At the hybrid DFT (HSE06) level, rhombohedral Hf2PbBaO6 in R3 shows a volume per atom of 14 Å^3/atom. According to DFT (r2SCAN), C15 Pt2Ca in Fd-3m has a volume per atom of 19 Å^3/atom. At the hybrid DFT (HSE06) level, tetragonal HgAg2GeSe4 in I-4 shows a volume per atom of 27 Å^3/atom. According to HSE06+D3, monoclinic S in C2/c has a volume per atom of 24 Å^3/atom. When S (Fddd) is measured, the volume is 25.76 Å³/atom (298 K, diffraction). At the rev-vdW-DF2 level, rhombohedral CdSbP in R3m shows a volume per atom of 24 Å^3/atom. According to r²SCAN+rVV10, orthorhombic Rb5AsS4Br2 in Amm2 has a volume per atom of 36 Å^3/atom. At the DFT (r2SCAN) level, tetragonal Sn2Cu2Th in P4/nmm shows a volume per atom of 21 Å^3/atom. At the hybrid DFT (HSE06) level, La2Ti2O7 in P21 shows a volume per atom of 13 Å^3/atom. Experiment gives it a volume of 12.65 Å³/atom (diffraction). According to hybrid DFT (HSE06), orthorhombic AuCuS in Cmcm has a volume per atom of 21 Å^3/atom. At the r²SCAN+U level, KCu2Mg2V3O12 in C2/c shows a volume per atom of 12 Å^3/atom. As measured, it has a volume of 12.31 Å³/atom (diffraction). At the hybrid DFT (HSE06) level, cubic ordered MgTe0.25S0.75 in Pm-3m shows a volume per atom of 20 Å^3/atom. At the HSEsol level, orthorhombic InMg2CuS4 in Pmn21 shows a volume per atom of 22 Å^3/atom. At the r²SCANh level, tetragonal SnTi2O6 in P42/mnm shows a volume per atom of 11 Å^3/atom. According to optB86b-vdW, orthorhombic La3B2N4 in Immm has a volume per atom of 14 Å^3/atom. At the DFT (r2SCAN) level, rhombohedral W2Ba3O9 in R-3c shows a volume per atom of 15 Å^3/atom. Measurements on it find a volume of 14.80 Å³/atom (diffraction). According to revTPSS, D022 VNi3 in I4/mmm has a volume per atom of 11 Å^3/atom. In the lab, it shows a volume of 11.14 Å³/atom (diffraction). According to optB86b-vdW, orthorhombic SnHo3Te2 in Immm has a volume per atom of 29 Å^3/atom. At the r²SCAN+rVV10 level, monoclinic Ga2InTe3 in C2/m shows a volume per atom of 32 Å^3/atom. According to DFT (r2SCAN), tetragonal Cu2YSi2 in P4/nmm has a volume per atom of 16 Å^3/atom. According to DFT (r2SCAN), tetragonal Hf5BN4 in I4/m has a volume per atom of 12 Å^3/atom. At the DFT (r2SCAN) level, BiTaO4 in P-1 shows a volume per atom of 14 Å^3/atom. Experiment gives BiTaO4 (Pnna) a volume of 13.72 Å³/atom (diffraction). At the HSE06+D3 level, CdIn2S4 in P-3m1 shows a volume per atom of 24 Å^3/atom. In experiments on CdIn2S4 (Fd-3m), the volume is 22.48 Å³/atom (diffraction). According to hybrid DFT (HSE06), monoclinic Cu2SiS3 has a volume per atom of 18 Å^3/atom. At the DFT (r2SCAN) level, Sc2AlSi2 in P4/mbm shows a volume per atom of 17 Å^3/atom.